## tetragonal Ag8Al [#139]
DFT-PBEsol results
V/N: 16.4 A^3/atom

## Ti2Cu3 [I4/mmm]
DFT-r2SCAN results
V/N: 13.6 A^3/atom
measured: volume 13.77 Å³/atom (diffraction)

## cubic Ti4Ni5Ag3Al4 [#215]
EAM (force field) results
V/N: 15.7 A^3/atom

## monoclinic ordered Hf0.5Ti0.5SSe [#6]
r²SCAN+D3(BJ) results
V/N: 22.2 A^3/atom

## ZrAl2Si [I4/mmm]
MS-PBEl results
V/N: 16.8 A^3/atom

## tetragonal Mg5Rh4In [#123]
DFT-r2SCAN results
V/N: 16.1 A^3/atom

## orthorhombic RaSrCdSb2 [#36]
PET-MAD-S 1.6 (machine-learned potential) results
V/N: 36.9 A^3/atom

## cubic Ti8Mo4NiRh3 [#221]
DFT-PBEsol results
V/N: 14.5 A^3/atom

## triclinic Ag2HPS4 [#1]
OFR2 results
V/N: 19.1 A^3/atom

## hexagonal Na3Sr3As2Sb [#189]
DFT-r2SCAN results
V/N: 28.5 A^3/atom

## tetragonal NaTaN2 [#122]
DFT-HSE06 results
V/N: 15.7 A^3/atom

## monoclinic Zr2Ni7 [#12]
MACE-MPA-0 (machine-learned potential) results
V/N: 13.1 A^3/atom
measured: volume 12.76 Å³/atom (diffraction)

## Mo2Si3C5 [Imm2]
DFT-r2SCAN results
V/N: 11.5 A^3/atom

## tetragonal Ce4TeSe3Cl4 [#107]
SevenNet-l3i5 (machine-learned potential) results
V/N: 25.4 A^3/atom

## orthorhombic CeCoIrB2C [#22]
MACE-MPA-0 (machine-learned potential) results
V/N: 11.8 A^3/atom

## orthorhombic Rb2PdF3Br [#38]
DFT-PBEsol results
V/N: 22.4 A^3/atom

## tetragonal Sc3Pd2 [#127]
DFT-r2SCAN results
V/N: 19.9 A^3/atom

## monoclinic ordered Sc0.1Ga0.1Al0.8N [#12]
DFT-PBEsol results
V/N: 8.7 A^3/atom

## monoclinic ordered CsK0.5Rb0.5Te2Se [#8]
PET-OMAD-S (machine-learned potential) results
remark: doubtful: it relaxed to a cell whose proportions differ from the given one's by over 8%
V/N: 38.2 A^3/atom

## monoclinic Cu2BiO3 [#14]
DFT-PBEsol results
V/N: 13.3 A^3/atom

## antifluorite Mg2Si
N12 results
V/N: 19.9 A^3/atom
measured: volume 21.34 Å³/atom (diffraction)

## tetragonal HfCu2Si2 [#139]
r²SCAN+SOC results
V/N: 14.0 A^3/atom

## orthorhombic Sc6Ru5 [#71]
DFT-PBEsol results
V/N: 17.2 A^3/atom

## NaBC [P63/mmc]
DFT-HSE06 results
V/N: 9.4 A^3/atom

## monoclinic KSnFBr2 [#11]
rVV10 results
V/N: 27.5 A^3/atom

## trigonal Hf2ZrRu9C3 [#164]
SevenNet-l3i5 (machine-learned potential) results
V/N: 13.7 A^3/atom

## monoclinic Tl2CSe2S [#9]
DFT-r2SCAN results
V/N: 27.3 A^3/atom

## orthorhombic AgSbS2 [#62]
DFT-HSE06 results
V/N: 24.1 A^3/atom
measured: AgSbS2 (C2/c): volume 23.17 Å³/atom (diffraction)

## triclinic ordered Zr0.5Ti0.5Zn2Al5 [#2]
PET-OMAD-S (machine-learned potential) results
remark: doubtful
V/N: 16.0 A^3/atom

## RbBS2 [R-3c]
DFT-r2SCAN results
V/N: 27.6 A^3/atom
measured: volume 26.48 Å³/atom (diffraction)

## monoclinic Ga3Al2N3As2 [#8]
PET-OMat-S (machine-learned potential) results
V/N: 15.3 A^3/atom

## tetragonal V2MnOs [#123]
DFT-PBEsol results
V/N: 12.4 A^3/atom